Formula, Symmetry, System, experiment, Theory, Volume [Å³/atom]
Al2Se2ClBr, Pmm2, -2.4% biaxial strain in the (001) plane, -, PBE+D3(BJ), 21.9
TlFeO3, R-3c, spins alternating (0001) planes, TlFeO3 (Pnma): volume = 11.28 Å³/atom (diffraction), GGA-PBE, 12.0
Ba1 Pb1 S2, "R-3m, rhombohedral", -1% [11-20] uniaxial strain, -, PET-OMAD-S (machine-learned potential), 28.8
La1 Ni3 Pb2, "P6/mmm, hexagonal", -, -, SevenNet-l3i5 (machine-learned potential), 19.7
As2 Ga1 I2 Ta1, "Pm, monoclinic", at p = 1 GPa, -, DFT-LDA, 24.1
ordered Ge0.5Si0.5O2, "Pnc2, orthorhombic", -, -, r²SCAN, 8.4
Cs2CuF6, Fm-3m, -3% uniaxial strain along [111], unstrained Cs2CuF6 (Fm-3m): volume = 19.41 Å³/atom (diffraction), MACE-MPA-0 (machine-learned potential), 22.7
Mo1 S2 Te2 W1, "P-6m2, hexagonal", +1.6% equibiaxial strain in (0001), -, r2SCAN+rVV10, 22.0